Calculated properties

compound, symmetry, case, functional, remark, result, observed
face-centered cubic elemental silver(311) surface, -, thickness t = 4.9 Å, TM, -, calculated band gap 0.00 eV, "bulk Ag (Fm-3m): band gap 0 eV (a metal, no gap)"
GaIn5P2Sb4, Pmm2, "Sn-for-In substitution (SnIn) (site 4 of 5), 1/10 substitution", DFT-r2SCAN, doubtful, substitution energy 0.87 eV, -
Ga2AlB2As5, Cm, -, DFT-r2SCAN, -, lattice constant a 19.75 Å; lattice constant b 3.740 Å; lattice constant c 5.296 Å, -
GaZnPdCa(11-20) surface, R3m, thickness t = 4.3 Å, SevenNet-0 (machine-learned potential), -, surface energy 0.81 J/m2, -
TiSn2O4, P4_2/mbc, "C-for-O substitution (CO) (next to 1 Sn and 2 Ti), 1/16 substitution", ωB97X, doubtful, calculated widest gap near the Fermi level 4.758 eV, "TiSn2O4 (P42/mbc): optical gap 1.5 eV (roughly, the onset of the photovoltage, at an unstated temperature, by surface photovoltage spectroscopy, on a powder)"
germanium(IV) nitride, I4_1/amd, "Au-for-Ge substitution (AuGe) (6-fold site), 1/12 substitution", DFT-r2SCAN, -, calculated widest gap near the Fermi level 1.357 eV; calculated gap between filled and empty levels 0.000 eV, -
ZnCdSSe(010) surface, Pm, thickness t = 6.0 Å, DFT-r2SCAN, -, calculated smallest direct gap 2.519 eV, "Cd0.5Zn0.5S0.5Se0.5 (wurtzite, P63mc): band gap 2.45 eV (film, 300 K, optical transmission)"
Al3CuNi2, P2_1/m, "neutral Cu antisite on the Ni site (CuNi) (site 1 of 2), calculated in a cell of 24 atoms", WC, -, density of states within about 0.4 eV of the Fermi level 0.276 states/eV per atom, -
AlInAu3(010) surface, P2_1/m, thickness t = 6.4 Å, v2-sregTM, -, work function 4.49 eV, -
SnMgP(100) surface, P4/nmm, thickness t = 17.5 Å, r²SCAN+SOC, -, density of states within about 0.2 eV of the Fermi level 0.195 states/eV per atom, -
wurtzite-derived zinc silicon nitride, -, "vanadium-for-Si substitution, 1/8 substitution", r²SCAN+rVV10, -, net spin moment of the cell 1 μB; largest spin moment on one atom 0.814 μB, -
BiMg5(10-10) surface, P-62m, thickness t = 9.6 Å, rMS-RPBEl, doubtful: it includes the strain energy of another functional's geometry, surface energy 0.71 J/m2, -